Calculated properties

In the lab, MgS (Fm-3m) shows a highest zone-centre phonon of 240 cm⁻¹ (infrared spectroscopy). Calculations on MgS in F-43m, #216 with DFT (r2SCAN) (remark: without LO-TO splitting) yield a highest Γ-point phonon frequency of 339 cm-1.
Measurements on WSe2 (P63/mmc) find a volume of 20.26 Å³/atom (diffraction). With rev-vdW-DF2, we obtain for 2H-WSe2 a V/N of 20.6 Å³ per atom.